DFT results

## Hf₃WO₈ (hafnium tungsten oxide) (P1, triclinic)
DFT (PBE) results
volume: 12 Å3/atom

## TiPdSi2 (P21/m), (010) surface, 5.3 Å film
DFT (PBE) results
mean density of states in a window of roughly ±0.2 eV centred on EF: 0.735 states/eV per atom

## ordered Cd₀.₅Hg₀.₅S₀.₅Se₀.₅ (R3m, rhombohedral), (112̄0) face, 4.3 Å film
DFT (PBE) results
average nearest-neighbor distance ⟨dNN⟩: 2.530 Å
geometric slab thickness excluding atomic radii: 2.768 Å
shortest interatomic distance: 2.487 Å

## PdNiGe2 (Pmn21), (100) surface, 5.3 Å film
PET-OMAD-S (machine-learned potential) results
surface energy γ: 1.4 J/m²

## Li₄RhH₄ (lithium rhodium hydride) (I4/m, tetragonal), O_H, 1 in 16
AM05 results
mean density of states in a window of roughly ±0.4 eV centred on EF: 0.136 states/eV per atom

## ordered ZrSi₀.₅Ge₀.₅O₄ (C2, monoclinic), Ge_Zr (q = 0) (site 2 of 2), 24-atom cell, from the pure elements
DFT (r2SCAN) results
formation energy: 8.2 eV

## Si₂CGe (I4̄2d, tetragonal), (110) face, 7.0 Å film
DFT (r2SCAN) results
surface energy γ: 1.6 J/m²

## β-GaAlO3 (C2/m), (100) surface, 6.0 Å film
DFT (PBE) results
ionisation energy: 7.2 eV

## hexagonal lanthanum(III) chloride
hybrid DFT (HSE06) results
calculated Eg: 5.8 eV
expt.: band gap = 7.0 eV

## zinc-blende HgSe (F-43m), (110) surface, 10.9 Å film
hybrid DFT (HSE06) results
ionisation energy: 5.7 eV
expt.: HgSe (F-43m): ionisation energy = 5.8 eV (photoelectric threshold)

## SnHfTi2O8 (P3m1)
DFT (PBE) results
volume: 27 Å3/atom

## MnFeNi₂ intermetallic (Pmmm, orthorhombic), (110) face, 8.3 Å film
MEAM (force field) results
surface energy γ: 1.8 J/m²

## Ga₅N₄As (Cm, monoclinic)
DFT (LDA) results
remark: doubtful: it includes the strain energy of another functional's geometry
E_f: -0.5 eV per atom

## 4H-silicon carbide
hybrid DFT (HSE06) results
calculated Eg: 3.2 eV
expt.: band gap = 3.3 eV (4H, indirect)

## Fe₃Ni intermetallic (Cmmm, orthorhombic), (010) face, 3.9 Å film
WC results
magnetic moment: 2.2 μB per atom

## AlBN₂ (R3m, rhombohedral), V_N (q = 0) (next to 1 B), 28-atom cell
DFT (PBE) results
net μ_spin per cell: 0.999 μ_B
largest single-site spin moment (m_max): 0.243 μ_B

## C15 YIr₂, Ir_Y (q = 0), 24-atom cell
DFT (PBEsol) results
mean radial displacement of the defect's first coordination shell (positive outward): -0.065 Å
maximum host-atom displacement Δr_max: 0.195 Å

## ZrSeTe (P3m1, trigonal), 2D slab, 3 layers
PBE+D3(BJ) results
average nearest-neighbor distance ⟨dNN⟩: 2.752 Å
distance between the outermost atomic planes: 16.14 Å
average interlayer spacing: 6.356 Å

## ordered In₀.₈Ga₀.₂P (R3m, rhombohedral), (112̄0) face, 6.1 Å film
PET-OMat-S (machine-learned potential) results
surface energy γ: 0.6 J/m²

## rocksalt hafnium mononitride, (001) face, 13.6 Å film
DFT (PBEsol) results
average nearest-neighbor distance ⟨dNN⟩: 2.195 Å
geometric slab thickness excluding atomic radii: 11.37 Å
shortest interatomic distance: 2.106 Å

## Ge₃SSeTe, In_Ge (next to 3 Se) in a sheet, 1 in 12
DFT (r2SCAN) results
remark: doubtful: it includes the strain energy of another functional's geometry
substitutional energy: -0.7 eV

## NbMoN2 (P-6m2), neutral Mo-on-Nb antisite, 48-atom cell
DFT (r2SCAN) results
mean density of states in a window of roughly ±0.4 eV centred on EF: 0.557 states/eV per atom

## Nb₂O₃Se (P3m1, trigonal)
optB86b-vdW results
mean density of states in a window of roughly ±0.4 eV centred on EF: 0.696 states/eV per atom

## Cu3Au-type Cu₃Pd
DFT (PBE) results
mean density of states in a window of roughly ±0.4 eV centred on EF: 0.365 states/eV per atom
orientationally averaged unscreened plasma frequency: 6.835 eV
ρ × λ (directional average): 8.244 10⁻¹⁶ Ω m²
mixing enthalpy (reference states: Pd and Cu, both in space group Fm3̄m): -103.9 meV per atom

## Ga₃As₂P (I4̄m2, tetragonal), (100) face, 4.0 Å film
DFT (LDA) results
electron affinity (EA): 3.9 eV

## In₄AlGaN₆ (indium aluminum gallium nitride) (Cm, monoclinic)
GFN1-xTB (tight binding) results
Voigt–Reuss–Hill shear modulus: 33.69 GPa
E_VRH: 89.08 GPa
ω_max(Γ) of the simulation cell: 484.2 1/cm

## TaSiC2 (P63mc), N substituting for C (next to 3 Si and 1 Ta), 1 in 16
RPBE results
remark: doubtful: it includes the strain energy of another functional's geometry
substitutional energy: -0.4 eV

## GeSi3C3Sn (P3m1), neutral C vacancy (next to 4 Si), 32-atom cell
DFT (PBE) results
mean radial displacement of the defect's first coordination shell (positive outward): -0.280 Å
maximum host-atom displacement Δr_max: 1.323 Å

## ordered AlAs₀.₅Sb₀.₅ (R3m, rhombohedral)
DFT (LDA) results
me*: 0.10 m_0

## Cd8SeSTe6 (Cm)
PET-OMAD-S (machine-learned potential) results
transverse acoustic velocity vT in polycrystalline form: 1.532 km/s
Debye characteristic temperature from elastic data: 161.4 K

## ordered CsGeCl₁.₅Br₁.₅ (Cm, monoclinic)
DFT (LDA) results
mean nearest-neighbor distance dNN(Cl): 2.449 Å

## ZrO2 (P42/nmc), (100) surface, 3.6 Å film
DFT (PBEsol) results
surface energy γ: 1.0 J/m²
expt.: ZrO2 (tetragonal, P42/nmc): mean surface energy = 0.9 J/m² (powder, nanostructure, surface enthalpy, nanocrystalline, area from XRD crystallite size, oxide melt solution calorimetry)